Computed values

Task: estimate the HSE06 hybrid DFT result for RuCoCu2Al2 (Fmm2).
Answer: calculated electronic band gap 0.00 eV

Task: estimate the MS-PBEl result for RuSr₃S₆ (R3̄c, no. 167).
Answer: calculated electronic band gap 0.00 eV

Task: estimate the HSE06 hybrid DFT result for indium tantalate (Cmcm, no. 63) (-2.4% (001) biaxial strain).
Answer: calculated electronic band gap 4.60 eV

Q: What does HSE06 hybrid DFT give for VTaGe (Imma, no. 74) (under uniaxial strain of -0.8% in the [100] direction)?
A: The calculated electronic band gap is 0.00 eV.

Q: What does HSE06 hybrid DFT give for VAg2 (Immm) (remark: not the ground state; doubtful)?
A: The calculated electronic band gap is 0.00 eV.

Task: estimate the HSE06 hybrid DFT result for cinnabar cadmium telluride (P3₁21, no. 152) (applied [112̄0]–[0001] shear of +1.2%) (remark: doubtful).
Answer: calculated electronic band gap 0.85 eV
Experiment gives unstrained CdTe (F-43m) a band gap of 1.56 eV (bulk).

Q: What does r²SCANh give for cyclododecasulfur (sulfur) (-3% (001) biaxial strain)?
A: The calculated electronic band gap is 2.89 eV.
In the lab, unstrained S (native sulfur, Fddd) shows a band gap of 2.6 eV (approximate).

Q: What does DFT (PBEsol) give for In₂Sr₆O (Fm3̄m, no. 225) (under uniaxial strain of -0.5% in the [111] direction)?
A: The calculated electronic band gap is 0.00 eV.

Q: What does DFT (PBEsol) give for SnMn (C2/m, no. 12)?
A: The calculated electronic band gap is 0.00 eV.

Q: What does vdW-DF-cx give for tetragonal CHN (I4mm, no. 107) (under 1.5 GPa pressure)?
A: The calculated electronic band gap is 5.90 eV.

Q: What does DFT (PBEsol) give for Cd₆S₅Se (R3m, no. 160)?
A: The calculated electronic band gap is 0.65 eV.

Q: What does DD-r²SCANH give for Y2InGaC2O2 (P3m1)?
A: The calculated electronic band gap is 2.44 eV.

Q: What does revTPSS give for ZnAg₂O₄ (Fd3̄m, no. 227) (cell parameters taken from Cu₂ZnO₄) (remark: doubtful: a missing or small moment may come from starting with too little spin, or none)?
A: The calculated electronic band gap is 0.00 eV.

Q: What does HSE06 hybrid DFT give for PtPdNb₁₀ (C2/m, no. 12)?
A: The calculated electronic band gap is 0.00 eV.

Q: What does MN15-L give for MgRhCo2C (P4/mmm) (+2.25% biaxial strain in the (001) plane)?
A: The calculated electronic band gap is 0.00 eV.

Task: estimate the GLLB-SC result for ordered Hg₀.₂Mg₀.₄Zn₀.₄Se₀.₂Te₀.₈ (Cm, no. 8).
Answer: calculated electronic band gap 0.96 eV

Q: What does DD-RSH-CAM give for Rb2SiSb2 (Ibam)?
A: The calculated electronic band gap is 1.42 eV.

Q: What does r2SCAN meta-GGA give for Mg₅HgSe₄Te₂ (P3m1, no. 156)?
A: The calculated electronic band gap is 0.96 eV.

Q: What does HSE06 hybrid DFT give for lanthanum chloride (P6₃/mmc, no. 194)?
A: The calculated electronic band gap is 4.92 eV.
When LaCl3 (P63/m) is measured, the band gap is 7.0 eV.

Q: What does rev-vdW-DF2 give for oxygen (C2/m, no. 12) (under 3 GPa pressure)?
A: The calculated electronic band gap is 0.85 eV.

Task: estimate the r2SCAN meta-GGA result for AlPtLaO₆ (P312, no. 149) (-2% (101̄0) biaxial strain).
Answer: calculated electronic band gap 0.00 eV

Q: What does DFT (PBEsol) give for GaCd₂CuS₄ (I4̄2m, no. 121)?
A: The calculated electronic band gap is 0.59 eV.

Q: What does HSE06 hybrid DFT give for Hg₂CdS₂Se (Cmc2₁, no. 36) (under 4.5 GPa pressure)?
A: The calculated electronic band gap is 0.95 eV.

Q: What does r2SCAN meta-GGA give for Cd₂La₂Ge (Cmcm, no. 63) (under uniaxial strain of +1.5% in the [100] direction)?
A: The calculated electronic band gap is 0.00 eV.